Computed values

DFT (PBEsol) run on BBiS4Sr in C2/m, +2.4% biaxial strain in the (100) plane, other dimensions held finished: frequency of the lowest Γ-point optical mode (negative values denote imaginary frequencies) = -36.80 cm^-1, mean clamped-ion dielectric constant = 7.286, long-wavelength index of refraction (isotropic average) = 2.699
GFN1-xTB (tight binding) run on S2Se2TiW in P-3m1, at 6 GPa finished: near-Fermi-level density of states (DOS, window half-width ≈ 0.2 eV) = 0.826 states/eV per atom
PBEsol+DMFT run on BaCo2F6 in P-31m, +0.8% uniaxial strain along [11-20] finished: long-time d-shell moment in the paramagnet (maximum over sites) = 2.933 Bohr magnetons, instantaneous d-shell moment (maximum over sites) = 2.944 Bohr magnetons
r2SCAN meta-GGA run on InAl2PAs2 in P3m1 finished: elastic constant C33 = 148.5 GPa, elastic constant C44 = 34.80 GPa, ν (Hill average) = 0.269, empirically estimated Vickers hardness = 6.063 GPa, longitudinal wave speed cL in a polycrystal = 5.588 km/s, speed of sound (shear waves, polycrystal) = 3.140 km/s
DFT (PBEsol) run on Cd2HgS5Zn2 in R3m finished: B0 = 65 GPa
EV93 run on F4H2Hg in C2/m finished: mean clamped-ion dielectric constant = 2.367, long-wavelength index of refraction (isotropic average) = 1.538
BEEF-vdW run on K2Pt3Se4 in Fmmm finished: formation energy from the elements = -0.67 eV per atom
SevenNet-l3i5 (machine-learned potential) run on Hg4SSe2Te in Cmmm (remark: without LO-TO splitting) finished: highest phonon wavenumber at q = 0 (without LO–TO splitting) = 180 cm^-1
SevenNet-0 (machine-learned potential) run on Ni2PdPt in P4/mmm, on the lattice of FePtNi2 finished: frequency of the lowest Γ-point optical mode (negative values denote imaginary frequencies) = 89.30 cm^-1
r2SCAN meta-GGA run on BIn4Sb5 in R3m finished: volume per atom = 31.9 Å³ per atom
DFT (PBEsol) run on AgH6RhZn in F-43m finished: conduction-band effective mass = 0.55 m₀
r2SCAN meta-GGA run on L12 AgPt3 in Pm-3m, +2.4% biaxial strain in the (001) plane finished: volume per atom = 15.8 Å³ per atom; vs lab value: unstrained AgPt3 (Pm-3m): volume = 14.83 Å³/atom (diffraction)